{"compound": "VHfS4", "space_group": "P2/m, No. 10", "method": "PBE+D3(BJ)", "enthalpy of formation [eV atom⁻¹]": -1.3}
{"compound": "LaY", "space_group": "P3m1", "method": "SevenNet-0 (machine-learned potential)", "enthalpy of formation [eV atom⁻¹]": 0.0}
{"compound": "NiLaBN", "space_group": "P4/nmm, No. 129", "method": "DFT-r2SCAN", "enthalpy of formation [eV atom⁻¹]": -1.0}
{"compound": "epsilon-indium(II) selenide", "method": "PET-OMat-S+D3(BJ) (machine-learned potential)", "enthalpy of formation [eV atom⁻¹]": -0.5, "expt.": "InSe (phase not stated): formation enthalpy = -28 kcal/mol (298 K)"}
{"compound": "ordered Hf0.75Zr0.25O2", "space_group": "P1, No. 1", "method": "TPSS", "remark": "doubtful: it includes the strain energy of another functional's geometry", "enthalpy of formation [eV atom⁻¹]": -3.6}
{"compound": "rock-salt lutetium monosulfide", "space_group": "Fm-3m, No. 225", "method": "WC", "enthalpy of formation [eV atom⁻¹]": -2.1, "expt.": "formation enthalpy = -416.6 kJ/mol (powder, 298 K, Knudsen effusion mass spectrometry with Gibbs-Duhem integration)"}
{"compound": "Ti2Fe3Ga", "space_group": "P63/mmc", "method": "SevenNet-0 (machine-learned potential)", "enthalpy of formation [eV atom⁻¹]": -0.4}
{"compound": "ordered Hf0.5Zr0.5SiO4", "space_group": "I-4, No. 82", "method": "DFT (LDA)", "remark": "doubtful: it includes the strain energy of another functional's geometry", "enthalpy of formation [eV atom⁻¹]": -3.6}
{"compound": "GaB5As6", "space_group": "Cm, No. 8", "method": "DFT-PBE", "enthalpy of formation [eV atom⁻¹]": 0.0}
{"compound": "ordered Ba0.5Sr0.5Zr0.5Ti0.5O3", "space_group": "F-43m, No. 216", "method": "DFT-PBEsol", "enthalpy of formation [eV atom⁻¹]": -3.3}
{"compound": "1T-niobium(IV) selenide", "system": "atomically thin sheet, 1L", "method": "DFT-r2SCAN", "remark": "doubtful: it includes the strain energy of another functional's geometry", "enthalpy of formation [eV atom⁻¹]": -0.9}
{"compound": "Cd6Te4SSe", "space_group": "Cm, No. 8", "method": "DFT-PBEsol", "enthalpy of formation [eV atom⁻¹]": -0.4}
{"compound": "ordered PtPdSe2Te0.5S1.5", "system": "atomically thin sheet", "method": "PET-OMAD-S (machine-learned potential)", "enthalpy of formation [eV atom⁻¹]": -0.2}
{"compound": "VGaC2", "space_group": "P3m1, No. 156", "method": "DFT-PBE", "remark": "doubtful: it includes the strain energy of another functional's geometry", "enthalpy of formation [eV atom⁻¹]": 0.4}
{"compound": "ordered GaIn0.5Al0.5O3", "space_group": "Cm, No. 8", "method": "MACE-MPA-0 (machine-learned potential)", "enthalpy of formation [eV atom⁻¹]": -2.2}
{"compound": "β-PbO", "space_group": "Pbcm", "system": "sheet, 1 layer", "method": "PBE+D3(BJ)", "enthalpy of formation [eV atom⁻¹]": -1.1}
{"compound": "TiSi (titanium monosilicide)", "space_group": "Cmmm, No. 65", "method": "DFT-r2SCAN", "remark": "doubtful: it includes the strain energy of another functional's geometry", "enthalpy of formation [eV atom⁻¹]": -0.5, "expt.": "TiSi (orthorhombic, Pnma): formation enthalpy = -39.2 kcal/mol"}
{"compound": "ordered Hg0.5Zn0.5S0.5Se0.5", "space_group": "P3m1, No. 156", "method": "PET-MAD-S 1.6 (machine-learned potential)", "enthalpy of formation [eV atom⁻¹]": -0.5}
{"compound": "Zr2Hf4C3N3", "space_group": "C2/m, No. 12", "method": "MACE-MPA-0 (machine-learned potential)", "enthalpy of formation [eV atom⁻¹]": -1.3}
{"compound": "ordered HgSe0.5Te0.5", "space_group": "R3m, No. 160", "method": "r2SCAN+rVV10", "remark": "doubtful: it includes the strain energy of another functional's geometry", "enthalpy of formation [eV atom⁻¹]": -0.2}
{"compound": "Ti2AuYO6", "space_group": "Pmn2_1, No. 31", "method": "DFT-PBE", "remark": "doubtful: it includes the strain energy of another functional's geometry", "enthalpy of formation [eV atom⁻¹]": -2.5}
{"compound": "In2GaAlO6", "space_group": "Cm", "method": "DFT-PBE", "remark": "doubtful: it includes the strain energy of another functional's geometry", "enthalpy of formation [eV atom⁻¹]": -1.8}
{"compound": "Pt3Cs2S4", "space_group": "Fmmm, No. 69", "method": "PET-MAD-S 1.6 (machine-learned potential)", "enthalpy of formation [eV atom⁻¹]": -0.9}
{"compound": "ordered TaAs0.5P0.5", "space_group": "Imm2, No. 44", "method": "DFT-r2SCAN", "remark": "doubtful: it includes the strain energy of another functional's geometry", "enthalpy of formation [eV atom⁻¹]": -0.8}